Calculated properties

Q: What does r2SCAN give for trigonal SnC (space group #156)?
A: The formation energy from the elements is 0.69 eV atom⁻¹.

Q: What does LAK give for hexagonal MoC (space group #194)?
A: The formation energy from the elements is 0.06 eV atom⁻¹.
Measurements on MoC (phase not stated) find a formation enthalpy of -2 kcal/mol, or -0.0434 eV/atom (298 K).

Q: What does PBE give for orthorhombic HfZrTi<sub>2</sub>Si<sub>8</sub> (space group #38) (remark: doubtful: it includes the strain energy of another functional's geometry)?
A: The formation energy from the elements is -0.58 eV atom⁻¹.

Q: What does AM05 give for tetragonal Sr<sub>2</sub>ZrSnO<sub>6</sub> (space group #123)?
A: The formation energy from the elements is -2.80 eV atom⁻¹.

Task: estimate the SevenNet-l3i5 (machine-learned potential) result for CaCdSi2O6 (space group C2/c).
Answer: formation energy from the elements -2.54 eV atom⁻¹

Task: estimate the PBE result for orthorhombic ordered Ta<sub>0.25</sub>Nb<sub>0.75</sub>O<sub>2</sub> (space group #47).
Answer: formation energy from the elements -2.57 eV atom⁻¹

Q: What does PBEsol give for CuPt-ordered GaP<sub>0.5</sub>As<sub>0.5</sub>?
A: The formation energy from the elements is -0.35 eV atom⁻¹.

Task: estimate the LDA result for cubic MgIn<sub>3</sub> (space group #221).
Answer: formation energy from the elements -0.08 eV atom⁻¹

Q: What does PBEsol give for cubic Ti<sub>3</sub>CoSi<sub>8</sub> (space group #221)?
A: The formation energy from the elements is -0.20 eV atom⁻¹.

Task: estimate the r2SCAN result for tetragonal Sr<sub>2</sub>TiRuO<sub>6</sub> (space group #87) (remark: doubtful: it includes the strain energy of another functional's geometry).
Answer: formation energy from the elements -2.79 eV atom⁻¹

Task: estimate the r2SCAN+rVV10 result for rhombohedral Ge<sub>2</sub>Bi<sub>4</sub>Se<sub>3</sub>Te<sub>5</sub> (space group #160) (remark: doubtful: it includes the strain energy of another functional's geometry).
Answer: formation energy from the elements -0.23 eV atom⁻¹

Q: What does MS2 give for Ga2O3 (space group R3m) (remark: doubtful: it includes the strain energy of another functional's geometry)?
A: The formation energy from the elements is -1.77 eV atom⁻¹.
Experiment gives Ga2O3 (C2/m) a formation enthalpy of -1089 kJ/mol (298 K, Kubaschewski thermochemical tables).

Q: What does rev-vdW-DF2 give for orthorhombic SnTe (space group #62)?
A: The formation energy from the elements is -0.28 eV atom⁻¹.
Measurements on SnTe (Fm-3m) find a formation enthalpy of -60.7 kJ/mol, or -0.315 eV/atom (298 K).

Task: estimate the r2SCAN result for full-Heusler NbFe<sub>2</sub>Al.
Answer: formation energy from the elements -0.21 eV atom⁻¹

Task: estimate the r2SCAN result for In2GaP3 (space group P3m1).
Answer: formation energy from the elements -0.39 eV atom⁻¹

Q: What does PBEsol give for monoclinic In<sub>7</sub>AlP<sub>6</sub>Sb<sub>2</sub> (space group #6)?
A: The formation energy from the elements is -0.16 eV atom⁻¹.